Computed values

crystal & space group & functional & remark & result & expt. \\
\hline
In0.25Ga0.75As0.125P0.875/Al0.25Ga0.75As on GaAs(001) & - & HSE06 with spin–orbit coupling & - & electron barrier from the first layer into the second -0.0632 eV; hole barrier from the first layer into the second -0.192 eV; calculated first layer's gap 1.88 eV; calculated second layer's gap 1.62 eV & - \\
F$\bar{4}$3m NiMnSb (100) contact to F$\bar{4}$3m CdTe (100) & - & r2SCAN+rVV10 with HSE06 band edges & this method failed a lab check: a barrier's change between two metals on one substrate & electron barrier 0.747 eV; hole barrier 0.544 eV & - \\
R$\bar{3}$c GaF$_{3}$ (01$\bar{1}$2)/Pca2$_{1}$ HfO$_{2}$ (100) & - & r2SCAN+rVV10 & - & work of separation 2.23 J/m²; shortest distance across 1.89 Å; interface dipole 2.44 eV & - \\
R$\bar{3}$m Ba$_{3}$V$_{2}$O$_{8}$ (0001) grown on Fm$\bar{3}$m CaF$_{2}$ (111) & - & r2SCAN+rVV10 with HSE06 band edges & - & valence offset (film less substrate) 2.65 eV; conduction offset (film less substrate) -1.50 eV & - \\
Ga$_{3}$AlN$_{4}$ & Pm, No. 6 & r2SCAN+rVV10 & - & calculated band gap 2.89 eV & Ga3AlN4 (alloy, P63mc): band gap = 3.95 eV (film, 106 nm, 300 K, spectroscopic ellipsometry) \\
R-3 BaSnF6(11-20) on P-3m1 CaCd2P2(0001) & - & r2SCAN+rVV10 & - & work of separation 0.323 J/m²; shortest distance across 2.44 Å; interface dipole -0.134 eV & - \\
Cmc2$_{1}$ K$_{2}$Se$_{3}$ (100) grown on Cmcm Ta$_{3}$N$_{5}$ (001) & - & r2SCAN+rVV10 with HSE06 band edges & - & valence offset (film less substrate) 0.425 eV; conduction offset (film less substrate) -0.327 eV & - \\
Im$\bar{3}$m Mo (100)/R$\bar{3}$m Ba$_{3}$As$_{2}$O$_{8}$ (01$\bar{1}$2) & - & r2SCAN+rVV10 & - & shortest distance across 2.11 Å; interface dipole 1.65 eV & - \\
Tl (0001)/rutile-type SiO$_{2}$ (110) interface & - & r2SCAN+rVV10 & this method failed a lab check: a work of adhesion's change between two substrates & work of separation 0.540 J/m²; work of adhesion (at most twice the metal's surface energy) 0.538 J/m²; contact angle 81.6 degrees & - \\
MgPSe3 on ZnPS3 & - & HSE06 with r2SCAN's spin-orbit shift & - & calculated lower sheet's gap 3.43 eV; calculated upper sheet's gap 3.04 eV & - \\
Sb (01$\bar{1}$2)–single-layer SnO interface & - & r2SCAN+rVV10 & - & unrelaxed work of separation 0.299 J/m²; spacing 3.54 Å; work function of the contact 4.25 eV; change of vacuum level on adding the sheet -0.191 eV & - \\
Sr(111) on KCl(001) (rock salt structure) & - & r2SCAN+rVV10 & - & spacing 3.43 Å & - \\
β-(In$_{x}$Ga$_{1-x}$)$_{2}$O$_{3}$ (x = 0.25)/β-Ga$_{2}$O$_{3}$ (substrate: β-In$_{0.25}$Ga$_{1.75}$O$_{3}$(010)) & - & a dielectric-dependent hybrid with spin–orbit coupling & this method failed a lab check: barrier for holes & hole barrier from the first layer into the second 0.00959 eV & - \\
BN/BiClTe van der Waals heterostructure & - & r2SCAN+rVV10 with HSE06 band edges & - & electron barrier from the lower sheet into the upper 3.34 eV & - \\
Pm$\bar{3}$m BaSnO$_{3}$ (110) grown on I$\bar{4}$2d CdGeAs$_{2}$ (110) & - & r2SCAN+rVV10 with HSE06 band edges & - & valence offset (film less substrate) -2.91 eV; conduction offset (film less substrate) -0.777 eV & - \\
P6$_{3}$/mmc Nb$_{4}$AlC$_{3}$ (0001) contact to Fm$\bar{3}$m GeTe (111) & - & r2SCAN+rVV10 with HSE06 band edges & this method failed a lab check: a barrier's change between two metals on one substrate & electron barrier 0.0727 eV; hole barrier 0.209 eV & - \\
Fm$\bar{3}$m Pd (111)/Pm$\bar{3}$m NdHg (111) & - & r2SCAN+rVV10 & - & work of separation 3.59 J/m²; shortest distance across 2.72 Å; contact potential 2.73 eV & - \\
P6$_{3}$/mmc WS$_{2}$ (0001)/R$\bar{3}$m Bi$_{2}$Te$_{3}$ (0001) & - & r2SCAN+rVV10 & - & work of separation 0.251 J/m²; shortest distance across 3.57 Å; interface dipole 0.0712 eV & - \\
Ima2 Sr$_{2}$In$_{2}$O$_{5}$ (100) grown on F$\bar{4}$3m InP (100) & - & r2SCAN+rVV10 with HSE06 band edges & - & valence offset (film less substrate) -0.291 eV; conduction offset (film less substrate) 0.625 eV & - \\
P2$_{1}$ HfZrO$_{4}$ (001) [ferroelectric hafnia (100)]/Pnma GeS (001) & - & r2SCAN+rVV10 & - & work of separation 0.455 J/m²; shortest distance across 2.63 Å; interface dipole 0.612 eV & - \\
Ca(OH)$_{2}$/SiH van der Waals heterostructure & - & r2SCAN+rVV10 with HSE06 band edges & this method failed a lab check: barrier for holes & hole barrier from the lower sheet into the upper 0.540 eV & - \\
P6$_{3}$/m Ba$_{4}$Ta$_{2}$O$_{9}$ (10$\bar{1}$2) grown on I4/mcm RbN$_{3}$ (101) & - & r2SCAN+rVV10 with HSE06 band edges & - & valence offset (film less substrate) 0.202 eV; conduction offset (film less substrate) 0.243 eV & - \\
AlGeSe & R$\bar{3}$m, No. 166 & HSE06 & - & least vertical distance from the electrons' band to the next, near its edge, in HSE06, up to 5 eV 0.22 eV & - \\
I4/mmm TiAl$_{3}$ (101) contact to Imm2 SrSi$_{6}$N$_{8}$ (100), coincidence cell 2 & - & r2SCAN+rVV10 with HSE06 band edges & this method failed a lab check: a barrier's change between two metals on one substrate & electron barrier 1.44 eV; hole barrier 3.00 eV & - \\
Fm-3m Ir2P(100) on C2/c Ba2ZnO3(001) & - & r2SCAN+rVV10 with HSE06 band edges & this method failed a lab check: a barrier's change between two metals on one substrate & electron barrier 1.82 eV; hole barrier 2.65 eV & - \\
P$\bar{3}$m1 AgScSe$_{2}$ (10$\bar{1}$2)/I4/mmm OsAl$_{2}$ (110) & - & r2SCAN+rVV10 & - & work of separation 1.53 J/m²; shortest distance across 2.57 Å; interface dipole 0.0735 eV & - \\
Sr$_{x}$Pb$_{1-x}$SnO$_{3}$ (x = 0.5)/Sr$_{x}$Pb$_{1-x}$HfO$_{3}$ (x = 0.5) (substrate: KTa$_{0.75}$Nb$_{0.25}$O$_{3}$(001)) & - & a dielectric-dependent hybrid with spin–orbit coupling & - & hole barrier from the first layer into the second -0.163 eV; calculated first layer's gap 3.37 eV; calculated second layer's gap 3.88 eV & - \\
Cd4TeS3 & R3m & r2SCAN & - & formation energy -0.71 eV/atom & - \\
Fm-3m Ag(111) on C2/c LaNbO4(110), fit 3 & - & r2SCAN+rVV10 & - & shortest distance across 2.37 Å; interface dipole 1.35 eV & - \\
I4/mmm In (001)/I4/mmm MoSi$_{2}$ (001) & - & r2SCAN+rVV10 & - & work of separation 1.67 J/m²; shortest distance across 2.91 Å; contact potential -0.646 eV & - \\
Pm-3m ScPt3(110) on P61 In2Se3(10-10) & - & r2SCAN+rVV10 & - & shortest distance across 2.46 Å; interface dipole -0.0524 eV & - \\
P42/mnm MoO2(100) on Fm-3m SrO(100) & - & r2SCAN+rVV10 with HSE06 band edges & this method failed a lab check: a barrier's change between two metals on one substrate & electron barrier 3.96 eV; hole barrier 0.819 eV & - \\